cubic TiPbO3 (space group Pm-3m, No. 221), started as Pmmm by GW (G0W0@LDA) → theoretical minimum direct band gap 2.823 eV
Zn2CdMg2O5 (space group R3m, No. 160), -2% uniaxial strain along [11-20] by SevenNet-0+D3(BJ) (machine-learned potential) → E(ε) − E(0) 1.564 meV atom⁻¹, uniaxial tensile stress (negative in compression) -1.969 GPa
Ir2GeSi (space group Pmn2_1, No. 31) by PET-OMat-S (machine-learned potential) → wavenumber of the lowest-lying optical phonon at the Brillouin zone centre (negative if imaginary) 81.05 cm-1
brownmillerite In2Sr2O5 by HSE06@PBE → theoretical E_gap 2.29 eV
HfZrO4 (space group P21/m), -1.6% biaxial strain in the (001) plane by GGA-PBEsol (remark: doubtful) → mh* (harmonic average over directions) 1.462 mₑ
2H-NbSe2 (space group P6_3/mmc, No. 194) by rVV10 → average DOS within approximately ±0.2 eV of the Fermi level 1.012 states/eV per atom, G_VRH 18.58 GPa, Hill Young's modulus EH 49.09 GPa, elastic modulus C11 131.2 GPa, elastic modulus C12 46.99 GPa, elastic modulus C13 13.85 GPa; vs experiment: C11 106 GPa, C12 14 GPa, C13 31 GPa
Ir6Ta5Ti (space group P2/m, No. 10), at 12 GPa by GGA-PBE → average volume per atom 15.3 A^3/atom
TlYTe2 (space group I4/mcm, No. 140), on the lattice of ScTlTe2 by PBE0 → theoretical minimum direct band gap 1.947 eV
α-MgCl2 (space group R-3m, No. 166) by PBE+D3(BJ) → elastic modulus C33 23.85 GPa, elastic modulus C44 5.32 GPa, Poisson's ratio (Voigt–Reuss–Hill average) 0.259
NbZrO4 (space group P4/mmm, No. 123), +1.6% uniaxial strain along [001] by GGA-PBE → average DOS within approximately ±0.2 eV of the Fermi level 0.767 states/eV per atom, E(ε) − E(0) 3.525 meV atom⁻¹, uniaxial tensile stress (negative in compression) 6.788 GPa
Co4MoTi (space group F-43m, No. 216) by EAM (force field) → compression modulus 166 GPa
InCuB2C2 (space group P-3m1, No. 164), at 3 GPa by GGA-PBEsol → theoretical E_gap 0.00 eV
Cd2AsBr (space group P3m1, No. 156), +1% biaxial strain in the (0001) plane, other dimensions held by GGA-PBEsol → E(ε) − E(0) 1.480 meV atom⁻¹, avg. in-plane stress (+ = tension) 0.978 GPa
FeSe (space group Cmme, No. 67), at 2 GPa by rev-vdW-DF2 → average DOS within approximately ±0.4 eV of the Fermi level 0.669 states/eV per atom, largest local spin magnetic moment μ_spin 1.274 Bohr magnetons
GaInSb2 (space group P3m1, No. 156), -4.5% uniaxial strain along [0001] by PET-OMAD-S+D3(BJ) (machine-learned potential) → E(ε) − E(0) 15.21 meV atom⁻¹, uniaxial tensile stress (negative in compression) -3.571 GPa
GeSe, atomically thin sheet by HSE06@PBE → theoretical E_gap 1.26 eV
PtSSe (space group C2/m), -1.5% uniaxial strain along [001] by PBE+D3(BJ) → average volume per atom 18.8 A^3/atom
Ga4P3As (space group Cm, No. 8), +3% uniaxial strain along [010] by GGA-PBE → largest P–ligand distance in the first coordination shell 2.430 Å, mean transverse strain ε_trans -0.640 %
CuS2 (space group Pnnm), +1.5% uniaxial strain along [100], other dimensions held by GGA-PBE → average DOS within approximately ±0.2 eV of the Fermi level 0.452 states/eV per atom, E(ε) − E(0) 1.423 meV atom⁻¹, uniaxial tensile stress (negative in compression) 2.019 GPa
Ta2WRu (space group P4/mmm), +1.5% uniaxial strain along [110] by GGA-PBEsol → wavenumber of the lowest-lying optical phonon at the Brillouin zone centre (negative if imaginary) 93.66 cm-1
Sn2CGe (space group P-4m2, No. 115), at 6 GPa by PBE+D3(BJ)+SOC → average DOS within approximately ±0.2 eV of the Fermi level 0.149 states/eV per atom
B2Te5 (space group I4/m) by RPBE (remark: without LO-TO splitting) → maximum zone-center phonon frequency (no LO-TO splitting) 617 cm-1
La4Se3 (space group R-3m, No. 166) by GGA-PBEsol → average DOS within approximately ±0.2 eV of the Fermi level 0.954 states/eV per atom
Ta5Ge3 (space group I4/mcm, No. 140), +1% biaxial strain in the (001) plane, other dimensions held by r²SCAN → average DOS within approximately ±0.4 eV of the Fermi level 0.356 states/eV per atom, E(ε) − E(0) 4.981 meV atom⁻¹, avg. in-plane stress (+ = tension) 4.847 GPa
cubic BaTiO3 (space group Pm-3m), +0.75% biaxial strain in the (001) plane by GW (G0W0@LDA) → theoretical E_gap 3.06 eV; vs experiment: unstrained BaTiO3 (Pm-3m): band gap 3.41 eV (thermal gap from high-temperature equilibrium conductivity (above 600 C), conductivity minimum vs PO2)
Cu2AgRh (space group Pmm2, No. 25) by PET-OMat-S (machine-learned potential) (remark: without LO-TO splitting) → maximum zone-center phonon frequency (no LO-TO splitting) 230 cm-1
rock-salt ScAs by SevenNet-0 (machine-learned potential) → average volume per atom 20.7 A^3/atom; vs experiment: volume 20.39 Å³/atom (diffraction)
FeB-type TiSi (space group Pnma, No. 62) by r²SCAN → average DOS within approximately ±0.2 eV of the Fermi level 0.277 states/eV per atom
GeSi7C8 (space group P3m1, No. 156), +1.5% shear strain between [1-100] and [0001] by GGA-PBE → E(ε) − E(0) 1.151 meV atom⁻¹, shear stress σs 2.298 GPa
Mg3PAs (space group Cmme, No. 67), -3% biaxial strain in the (100) plane by PET-OMAD-S+D3(BJ) (machine-learned potential) → average volume per atom 20.6 A^3/atom
La4Ni3O8 (space group I4/mmm), -1% biaxial strain in the (001) plane by GGA-PBE → electron spin polarization in an energy window around EF -27.26 %, largest local spin magnetic moment μ_spin 0.509 Bohr magnetons, E(ε) − E(0) 3.187 meV atom⁻¹, avg. in-plane stress (+ = tension) -3.507 GPa
Ba2LaCu3O7 (space group Pmmm), at 7.5 GPa by GGA-PBEsol → theoretical E_gap 0.00 eV